As4 Mn1 Nb2 Ni6 [Pmn21] by DFT (PBE) → V/N 14 A^3/atom
ZB InP, +2% biaxial strain in the (001) plane by GFN1-xTB (tight binding) → V/N 27 A^3/atom; vs measured: unstrained InP (F-43m): volume = 25.03 Å³/atom (diffraction)